B11C12N9 in Fmm2, No. 42 by r²SCAN → volume 9.5 Å³/atom
CoRh2Zn in P4/mmm, No. 123 by r²SCAN → volume 13.2 Å³/atom
FeGa3 in P4_2/mnm, No. 136 by r²SCAN → volume 15.5 Å³/atom; vs observed: volume 16.07 Å³/atom (diffraction)
In3AlSb2As2 in P222_1, No. 17 by r2SCAN+rVV10 → volume 29.7 Å³/atom
YF3 in P-3c1, No. 165 by r2SCAN+rVV10 → volume 11.3 Å³/atom; vs observed: YF3 (Pnma): volume 11.96 Å³/atom (diffraction)
Gd2YMg2Si3O11N in I-4, No. 82 by r²SCAN → volume 11.2 Å³/atom
NaTi2TaN4 in R3m by r²SCAN → volume 10.6 Å³/atom
Sr2NiO3 in Immm, No. 71 by r2SCAN+rVV10 → volume 13.9 Å³/atom
SrSnF6 in P42/m by rev-vdW-DF2 → volume 14.8 Å³/atom
Pb3BiIr4O14 in C2/m, No. 12 by r²SCAN → volume 12.6 Å³/atom
BaHf2N3 in Cmcm, No. 63 by r²SCAN → volume 16.4 Å³/atom
Tl2TiF6 in P63mc by r²SCAN → volume 16.8 Å³/atom